## HfZr4Se10 in I4/m
PBE results
remark: doubtful
density of states within about 0.4 eV of the Fermi level: 0.384 states/eV per atom

## PrAu2Cd in Fm-3m, +0.75% biaxial strain in the (001) plane
PBEsol results
remark: not the ground state
net moment: 0.58 μB per atom

## La2Pd4Ga3Al3 in P6/mmm, +2% biaxial strain in the (10-10) plane
PBE results
density of states within about 0.4 eV of the Fermi level: 0.439 states/eV per atom
mean in-plane stress, positive in tension: 3.341 GPa

## Si5C3 in P-43m, +3% biaxial strain in the (001) plane
PET-OMat-S (machine-learned potential) results
remark: without LO-TO splitting
top optical phonon: 658 cm⁻¹

## Co2CdO3 in C2/m, -1% biaxial strain in the (001) plane
PBE results
net moment: 0.00 μB per atom

## zirconium(IV) telluride in P-3m1
LDA results
bulk modulus: 35 GPa

## GaAlIn4Se3S3 in Cm, -1% biaxial strain in the (001) plane
SevenNet-l3i5+D3(BJ) (machine-learned potential) results
remark: doubtful: it relaxed to a cell whose proportions differ from the given one's by over 8%
energy relative to the unstrained cell: 1.150 meV/atom
mean in-plane stress, positive in tension: -0.813 GPa

## TiSnSr2O6 in P4/mmm
PBEsol results
elastic constant C33: 316.9 GPa
elastic constant C44: 95.26 GPa

## RuPdPtCo in Pmmm, on the lattice of CoPtPdNi
LDA results
density of states within about 0.2 eV of the Fermi level: 1.647 states/eV per atom
mean Fermi velocity: 3.017 10⁵ m/s
spin polarisation near the Fermi level: -14.44 %
largest spin moment on one atom: 1.247 μB

## TiZrBa2O6 in Imm2, on the lattice of Pb2ZrTiO6
r2SCAN results
theoretical band gap: 2.74 eV
experiment: unstrained TiZrBa2O6 (alloy, Pm-3m): band gap = 3.3 eV (diffuse reflectance)

## Ni3Bi4 in C2/m, +3% biaxial strain in the (001) plane, other dimensions held
SevenNet-l3i5 (machine-learned potential) results
energy relative to the unstrained cell: 18.82 meV/atom
mean in-plane stress, positive in tension: 4.362 GPa

## Ti2TaC2Si in P-6m2, +0.8% uniaxial strain along [11-20]
r2SCAN results
lattice constant c: 17.61 Å
density: 7.385 g/cm³
mean distance to the nearest neighbour: 2.230 Å
shortest distance from Si to its first shell of neighbours: 2.655 Å
longest distance from Si to its first shell of neighbours: 2.696 Å
mean transverse strain: -0.221 %

## thallium cadmium trichloride in Pm-3m
PBE results
volume: 28.8 Å³ per atom
experiment: TlCdCl3 (Pnma): volume = 26.44 Å³/atom (diffraction)

## BaSrIn2O5 in Cc, +0.5% uniaxial strain along [100]
PBE results
longest distance from In to its first shell of neighbours: 2.366 Å
mean transverse strain: -0.168 %

## AlGaInP3 in Cm, -0.5% uniaxial strain along [010]
PET-MAD-S 1.6 (machine-learned potential) results
energy relative to the unstrained cell: 0.199 meV/atom
uniaxial stress, positive in tension: -0.562 GPa

## zinc telluride
AM05 results
theoretical band gap: 1.05 eV
experiment: band gap = 2.25 eV (sphalerite, at Γ)